Calculated properties

GGA-PBE predicts that AlSb (F-43m) has a shear modulus (Hill average) of 29.08 GPa, a Young's modulus (Hill average) of 73.04 GPa, an elastic constant C11 of 77.15 GPa, an elastic constant C12 of 36.21 GPa and an elastic constant C44 of 36.79 GPa. As measured, it has a shear modulus of 31.9 GPa, a Young's modulus of 79.4 GPa (zincblende, isotropic polycrystal average), a C11 of 87.69 GPa (zinc blende, 300 K), a C12 of 44.2 GPa (300 K) and a C44 of 41.55 GPa (sphalerite, 300 K, ultrasonic wave propagation).

PET-OMat-S (machine-learned potential) predicts that Cs₂IBr (Pmmm) (3 + 3 superlattice) has a shear modulus (Hill average) of 5.70 GPa, a Young's modulus (Hill average) of 14.51 GPa, a Poisson's ratio (Hill average) of 0.272, a longitudinal speed of sound in a polycrystal of 2.087 km/s, a transverse speed of sound in a polycrystal of 1.167 km/s and an elastic Debye temperature of 107.3 K.

PET-MAD-S 1.6 (machine-learned potential) predicts that Y₃SiGeF (P4̄m2) (2 + 2 superlattice) has a shear modulus (Hill average) of 15.55 GPa, a Young's modulus (Hill average) of 43.39 GPa, an elastic constant C11 of 92.87 GPa, an elastic constant C12 of 51.94 GPa, an elastic constant C13 of 59.72 GPa and an elastic constant C33 of 96.13 GPa.

r²SCAN+D3(BJ) predicts that SnGeS₂Se₂ (P3m1) (1 + 1 superlattice) has a shear modulus (Hill average) of 21.51 GPa, a Young's modulus (Hill average) of 53.82 GPa, an elastic constant C11 of 128.1 GPa, an elastic constant C12 of 40.48 GPa, an elastic constant C13 of 11.34 GPa and an elastic constant C33 of 30.09 GPa.